Calculated properties

tetragonal tungsten bronze K₀.₆Li₀.₄NbO₃ (space group P4/mbm, tetragonal), (110) plane strained biaxially by +3%
functional: DFT (r2SCAN)
electron band mass: 0.55 m_e

Pt5Al3 (space group Cmmm)
functional: DFT (r2SCAN)
V/N: 14.6 A^3/atom

C1 Ga1 Re2 (space group P6̄m2, hexagonal)
functional: DFT (r2SCAN)
V/N: 12.4 A^3/atom

Cd1 Hg3 Mg2 O6 (space group C2/m, monoclinic)
functional: MACE-MPA-0 (machine-learned potential)
V/N: 15.0 A^3/atom

cubic SrSnO₃ (space group Pm3̄m, cubic)
functional: GLLB-SC
electron band mass: 0.26 m_e

O2 Sn1 Zn1 (space group Imma, orthorhombic)
functional: rVV10
V/N: 17.7 A^3/atom

Al1 Hg2 Li1 Se4 (space group I4̄, tetragonal)
functional: SevenNet-l3i5 (machine-learned potential)
bulk modulus B: 36 GPa

Al1 As3 In3 N1 (space group P3m1, trigonal), (0001) plane strained biaxially by +2.4%
functional: hybrid DFT (HSE06)
V/N: 24.4 A^3/atom

B1 Ir4 (space group R3̄m, rhombohedral)
functional: SCAN+rVV10
remark: doubtful: it includes the strain energy of another functional's geometry
ΔEf: 0.08 eV per atom

Cu1 O1 Y3 (space group P4/mbm, tetragonal)
functional: r2SCAN+D3(BJ)
ΔEf: -1.32 eV per atom

Au1 Co1 Cu1 Ni2 (space group P4mm, tetragonal), (001) plane strained biaxially by -1.6%
functional: DFT (LDA)
N(E) within ~0.2 eV of EF: 1.018 states/eV per atom
electron spin polarization in an energy window around EF: -54.09 %
maximum atom-resolved spin moment: 1.664 μ_B

NpRu2Si2 (space group I4/mmm)
functional: rMS-RPBEl
N(E) within ~0.2 eV of EF: 1.605 states/eV per atom
electron spin polarization in an energy window around EF: 69.12 %
maximum atom-resolved spin moment: 3.371 μ_B
experimental value: ordered moment = 1.5 μB (for Np)